Simulation summary

At the GGA-PBE level, YScGaAlN4 in P2/m (remark: doubtful: the cell and its end members may not have kept one structure) shows an energy of mixing from YSc2AlN4 and YGa2AlN4 in the P2/m structure of 46.00 meV/atom.
At the GGA-PBEsol level, NiCoFe in No. 156 shows a density of states within about 0.2 eV of the Fermi level of 1.242 states/eV per atom, a mean Fermi velocity of 2.453 10⁵ m/s, a spin polarisation near the Fermi level of -61.96 %, a shear modulus (Hill average) of 64.75 GPa, a Young's modulus (Hill average) of 175.8 GPa and an elastic constant C11 of 322.1 GPa. Experimentally, NiCoFe (fcc, Fm-3m) has a shear modulus of 62.1 GPa and a Young's modulus of 162.3 GPa (tensile test).
At the GGA-PBEsol level, a neutral Al-on-In antisite defect in ordered In$_{0.25}$Al$_{0.75}$Sb in No. 38 (32-atom cell, from the pure elements) shows a formation energy of -0.1 eV.
According to GGA-PBE, cubic perovskite SnSrO$_3$ has a volume of 14 Å³ per atom. Experimentally, SnSrO3 (Pnma) has a volume of 13.13 Å³/atom (diffraction).
At the rSCAN level, the (11-20) surface of hexagonal LiO in P63/mmc (7.9 Å film) (remark: doubtful: it includes the strain energy of another functional's geometry) shows a surface energy of 1.0 J/m².
According to GGA-PBE, SnTiPb$_2$O$_6$ in No. 225 has a density of 8.512 g/cm³, a mean distance to the nearest neighbour of 2.161 Å, a lattice constant a of 8.084 Å and a mean distance from Pb to its 12 nearest neighbours of 2.858 Å.
At the GGA-PBE level, SnSiGe2 in R3m shows a volume of 26 Å³ per atom.
According to DFT-LDA, the β1-ZnNi(110) surface in No. 123 (7.5 Å film) (remark: doubtful: it includes the strain energy of another functional's geometry) has a surface energy of 2.7 J/m².
At the PBE+D3(BJ) level, ordered PtS$_{0.5}$Se$_{1.5}$ in No. 10 shows a formation energy of -0.4 eV per atom.
According to GGA-PBE, SiC$_3$ in No. 5 has an energy of mixing from Si and C in the P43212 structure of 187 meV/atom.
At the r²SCAN level, ordered Hf$_{0.5}$Zr$_{0.5}$O$_2$ in No. 119 shows a mean electron effective mass of 0.68 electron masses.
At the MACE-MPA-0 (machine-learned potential) level, Ti2N2O in Cc shows a lowest optical phonon at the zone centre (negative if imaginary) of 173.4 cm⁻¹.
According to GGA-PBEsol, the Ni$_3$Pt$_2$(001) surface in No. 12 (12.4 Å film) has a work function of 4.9 eV.
According to GGA-PBE, MgBaBO$_3$F in No. 174 has a volume of 14 Å³ per atom.
According to r2SCAN+D3(BJ)-ATM, Ta$_2$ZrC$_3$ in No. 11 (remark: doubtful: it includes the strain energy of another functional's geometry) has a formation energy of -0.9 eV per atom.
At the DFT-LDA level, the Al$_3$NiPd(11$\bar{2}$0) surface in No. 156 (8.1 Å film) shows a surface energy of 1.8 J/m².
According to GGA-PBE, the GaAl$_2$PAs$_2$(100) surface in No. 44 (7.9 Å film) has an ionization potential of 5.3 eV.
At the DFT-LDA level, a sheet of PtSnS$_4$ in No. 10 (2 layers) shows an ionization potential of 6.3 eV.
At the HSEsol level, the ordered AlP$_{0.6}$As$_{0.4}$(11$\bar{2}$0) surface in No. 160 (7.9 Å film) shows an electron affinity of 4.2 eV.
At the GGA-PBEsol level, the (100) surface of HfZrSi2 in Pmn21 (7.5 Å film) shows a work function of 3.6 eV.
According to r²SCAN, the MgCaGe(110) surface in No. 216 (19.2 Å film) has a surface energy of 0.8 J/m².
According to HSEsol, the (100) surface of Ga2AlAs3 in I-4m2 (4.1 Å film) has a computed band gap of 2.3 eV.
According to GGA-PBE, Al$_5$GaSb$_5$As in No. 25 has a mean electron effective mass of 0.08 electron masses.
According to GGA-PBE, Ca$_2$SiCO$_6$ in No. 155 has a bulk modulus of 69 GPa.